Within PBEsol, Cd4GeTe5 [#166] is found to have a heat of formation of -0.24 eV atom⁻¹.

Ti2TaV3C4 [#164] (external pressure of 12 GPa) was studied in PBEsol, where its cell volume per atom equals 10.7 Å3/atom.

Ti2P2O9 [#14] (-1.6% [010] uniaxial strain) was studied in HSE06, where its calculated energy band gap equals 4.86 eV.

Within r²SCAN, Pb2GeTe4 [#11] is found to have a heat of formation of -0.23 eV atom⁻¹.

Within PET-OMAD-S (machine-learned potential), LaNiAl [#189] (+0.8% (0001) biaxial strain) is found to have a strain-induced change in total energy of 0.742 meV atom⁻¹ and an average of the two in-plane principal stresses (tension taken as positive) of 0.790 GPa.

Within PBEsol, hexagonal tungstic oxide [#191] (+2% (11-20) biaxial strain) (remark: doubtful) is found to have a hole effective mass mh* harmonically averaged over directions of 1.942 m_e.

Within PBEsol, scheelite-type YVO4 [I41/a] (+2.4% biaxial strain in the (100) plane) is found to have a hole effective mass mh* harmonically averaged over directions of 2.062 m_e, a strain-induced change in total energy of 8.205 meV atom⁻¹ and an average of the two in-plane principal stresses (tension taken as positive) of 4.776 GPa.

Within HSE06, Pb3GeO [#221] (remark: doubtful: it includes the strain energy of another functional's geometry) is found to have a heat of formation of -0.08 eV atom⁻¹.

Fe2CoPd3 [P2/m] was studied in PBEsol, where its cell volume per atom equals 13.0 Å3/atom.

Within r²SCAN, SnHgS2 [#156] (remark: doubtful: the cell is unstable against strain in DFT) is found to have an elastic stiffness coefficient c11 of 83.36 GPa, an elastic stiffness coefficient c12 of 23.45 GPa, an elastic stiffness coefficient c13 of 3.19 GPa, an elastic stiffness coefficient c33 of 15.45 GPa and an elastic stiffness coefficient c44 of -5.70 GPa.

Cr5Ge3C [P63/mcm] (-3.6% uniaxial strain along [0001], other dimensions held) was studied in r²SCAN, where its net spin moment equals 0.68 μB per atom.

Within r²SCAN, GdSn3 [#123] (-1% [110] uniaxial strain) is found to have a cell volume per atom of 25.9 Å3/atom. As measured, unstrained GdSn3 (Pm-3m) has a volume of 25.46 Å³/atom (diffraction).